Calculated properties

## hexagonal silicon(IV) oxide (#180), -3% biaxial strain in the (11-20) plane
DFT (PBE) results
out-of-plane strain normal to (11-20): 3.162 %

## orthorhombic ordered Hf0.75Zr0.25O2 (#38), -1% uniaxial strain along [001]
PET-OMAD-S (machine-learned potential) results
volume: 11 A^3/atom

## HfZrO4 (P-4m2), -3% biaxial strain in the (001) plane, other dimensions held
DFT (PBE) results
total energy per atom referenced to zero strain: 38.70 meV atom⁻¹
mean in-plane normal stress in the tension-positive convention: -19.32 GPa

## CuBiS2 (Amm2)
PET-OMat-S (machine-learned potential) results
volume: 21 A^3/atom
measured: CuBiS2 (Pnma): volume 21.81 Å³/atom (diffraction)